PET-MAD-S 1.6 (machine-learned potential) run on fluorite-type SrCl₂ finished: bulk modulus B0 = 39 GPa; vs measured: bulk modulus = 34.3 GPa (195 K, from ultrasonic pulse-echo elastic constants)
PET-OMat-S (machine-learned potential) run on PtAg₂Au₂ (P2/m), (1,1) superlattice finished: bulk modulus B0 = 133 GPa
PET-OMat-S (machine-learned potential) run on TiGaAl₂Sb₂As₂ (P-4m2), (2,2) superlattice finished: bulk modulus B0 = 54 GPa
Stillinger-Weber (force field) run on Cd₂Zn₂Se₂TeS (P3m1), (1,1) superlattice finished: bulk modulus B0 = 67 GPa
r²SCAN+D3(BJ) run on RbCl (Pm-3m) finished: bulk modulus B0 = 22 GPa; vs measured: bulk modulus = 19.9 GPa (extrapolated to zero pressure, where this structure is unstable, at 300 K, by x-ray diffraction under compression, on a polycrystal)
r2SCAN run on cubic BaCl₂ (Fm-3m) finished: bulk modulus B0 = 32 GPa; vs measured: BaCl2 (Pnma): bulk modulus = 47.2 GPa
MACE-MPA-0 (machine-learned potential) run on MgSeO (R3m) finished: bulk modulus B0 = 90 GPa
PET-OMAD-S (machine-learned potential) run on Al2SbAs (P-4m2), 2 + 2 superlattice finished: bulk modulus B0 = 58 GPa
MACE-MPA-0 (machine-learned potential) run on Si₆GeCSn₄ (Pm), (1,1) superlattice (remark: doubtful: it relaxed to a cell whose proportions differ from the given one's by over 8%) finished: bulk modulus B0 = 57 GPa
SevenNet-l3i5 (machine-learned potential) run on Co₂Cu₂AlGaAs₂ (Pm), (1,1) superlattice (remark: doubtful: it relaxed to a cell whose proportions differ from the given one's by over 8%) finished: bulk modulus B0 = 117 GPa
PET-OMAD-S (machine-learned potential) run on Y₂Al₂SiGe (C2/m), (2,2) superlattice finished: bulk modulus B0 = 86 GPa
MACE-MPA-0 (machine-learned potential) run on AlBNAs (P3m1) finished: bulk modulus B0 = 118 GPa
PET-OMat-S (machine-learned potential) run on CoPdPtNi2 (Pm), 1 + 1 superlattice finished: bulk modulus B0 = 195 GPa
PET-OMAD-S+D3(BJ) (machine-learned potential) run on Mo2TeSSe2 (R3m), 1 + 1 superlattice finished: bulk modulus B0 = 71 GPa
MACE-MPA-0 (machine-learned potential) run on AgNi2Sn (Pmm2) finished: bulk modulus B0 = 118 GPa
PET-OMAD-S (machine-learned potential) run on MoWO₆ (P2₁/m), (2,2) superlattice finished: bulk modulus B0 = 142 GPa